Calculations on CdCo2O4 (Fd-3m) with GGA-PBE yield an E_f of -1.0 eV per atom.

With optB86b-vdW, we obtain for Ge1 Ni1 Ti1 V1 (Pmn2_1) (remark: doubtful: it includes the strain energy of another functional's geometry) an E_f of -0.4 eV per atom.

Calculations on InGa3Al2N6 (Cm) with PBE+D3(BJ) (remark: doubtful: it includes the strain energy of another functional's geometry) yield an E_f of -0.7 eV per atom.

With r²SCAN, we obtain for Y2Sc2InN5 (R-3m) an E_f of -1.6 eV per atom.

With DFT-LDA, we obtain for L10 NiFe an E_f of 0.0 eV per atom.

With GGA-PBEsol, we obtain for Mg1 O5 Zn4 (Imm2) an E_f of -1.7 eV per atom.

Calculations on C1 Ge2 Si6 Sn3 (Cm) with r²SCAN yield an E_f of 0.3 eV per atom.

With GGA-PBEsol, we obtain for C1 Ge1 Pb2 (P6_3mc) (remark: doubtful: it includes the strain energy of another functional's geometry) an E_f of 1.1 eV per atom.

Calculations on a sheet of HfZrVSe6 with MACE-MPA-0 (machine-learned potential) yield an E_f of -1.1 eV per atom.

Calculations on a sheet of HfTaS2Te2 (P2/m) (1 layer) with DFT-LDA (remark: doubtful: it includes the strain energy of another functional's geometry) yield an E_f of -0.9 eV per atom.

Calculations on rhombohedral Al4C3 with PET-OMAD-S+D3(BJ) (machine-learned potential) yield an E_f of -0.1 eV per atom. In experiments on it, the formation enthalpy is -207.3 kJ/mol (298 K, solution calorimetry in hydrochloric acid).

With MACE-MPA-0 (machine-learned potential), we obtain for As1 In4 P2 Sb1 (I-42m) an E_f of -0.2 eV per atom.

Calculations on Al1 B1 N2 (R3m) with GGA-PBEsol yield an E_f of -1.1 eV per atom.

Calculations on CdZn3Se2STe (Cmm2) with GGA-PBE yield an E_f of -0.6 eV per atom.

With PBE+D3(BJ), we obtain for Ga1 In4 Sb5 (R3m) (remark: doubtful: it includes the strain energy of another functional's geometry) an E_f of 0.0 eV per atom.

With rev-vdW-DF2, we obtain for Ba1 C2 Cl2 N2 Pb1 S2 (Pm) an E_f of -0.8 eV per atom.

Calculations on Br3 Cl1 Tl4 (Pm-3m) with PW91 yield an E_f of -1.2 eV per atom.

With GGA-PBEsol, we obtain for Ni2Cu3 (C2/m) an E_f of 0.0 eV per atom.

Calculations on a sheet of Hf4S5Se3 (Cm) (1 layer) with rev-vdW-DF2 yield an E_f of -1.5 eV per atom.

With GGA-PBEsol, we obtain for TiMoN (Imma) an E_f of -1.0 eV per atom.

Calculations on Al3 As2 In2 P3 (R3m) with GGA-PBEsol yield an E_f of -0.4 eV per atom.

With GGA-PBE, we obtain for Ge1 Ni1 Pd1 Si1 (Pmn2_1) (remark: doubtful: it includes the strain energy of another functional's geometry) an E_f of -0.4 eV per atom.

With LAK, we obtain for In2Ga2AsSb3 (Amm2) an E_f of -0.3 eV per atom.

Calculations on a sheet of Ti2Sn2TeS3Se4 with GGA-PBEsol (remark: doubtful: it includes the strain energy of another functional's geometry) yield an E_f of -0.7 eV per atom.

Calculations on C3 Hf1 Ta2 (P-3m1) with PET-OMat-S (machine-learned potential) yield an E_f of -0.8 eV per atom.

Calculations on Ga1 Ni6 P1 Sn1 (P-6) with r²SCAN (remark: doubtful: it includes the strain energy of another functional's geometry) yield an E_f of -0.3 eV per atom.

With SevenNet-l3i5 (machine-learned potential), we obtain for DyLaCdZn (F-43m) an E_f of -0.3 eV per atom.

Calculations on Pb1 Th1 (R-3m) with MACE-MPA-0 (machine-learned potential) yield an E_f of -0.2 eV per atom.

With GGA-PBE, we obtain for As4 Co2 Hf1 Ir3 Rh1 (Amm2) an E_f of -0.3 eV per atom.

With r2SCAN+rVV10, we obtain for C1 Si1 Sn1 (P3m1) an E_f of 0.4 eV per atom.

With SevenNet-l3i5 (machine-learned potential), we obtain for SnSiO4 (Cc) an E_f of -2.0 eV per atom.

Calculations on Al1 As1 Ga1 In1 P2 (Cm) with PBE+D3(BJ) (remark: doubtful: it includes the strain energy of another functional's geometry) yield an E_f of -0.4 eV per atom.